According to vdW-DF2, NbSn2 (space group Fddd) has a calculated band gap of 0.0 eV. Experiment gives NbSn2 (Fddd) a band gap of 0 eV (a metal, no gap).

At the GFN1-xTB (tight binding) level, MoSSe (space group #186) (uniaxial [1-100] strain of +0.8%) (remark: doubtful: it relaxed to a cell whose proportions differ from the given one's by over 8%) shows a hole mass (harmonic mean over directions) of 1.292 m_e, an energy relative to the unstrained cell of 0.475 meV/atom and a uniaxial stress, positive in tension of 0.998 GPa.

At the GGA-PBEsol level, Zr2CTl MAX phase (fixed Zr2CSn cell) shows an elastic constant C33 of 263.1 GPa, an elastic constant C44 of 79.12 GPa, a Poisson's ratio (Hill average) of 0.248, a longitudinal speed of sound in a polycrystal of 5.318 km/s, a transverse speed of sound in a polycrystal of 3.079 km/s and an elastic Debye temperature of 391.2 K.

According to LDA, Ta3Ni2Al4 (space group #21) has a density of states within about 0.2 eV of the Fermi level of 0.781 states/eV per atom.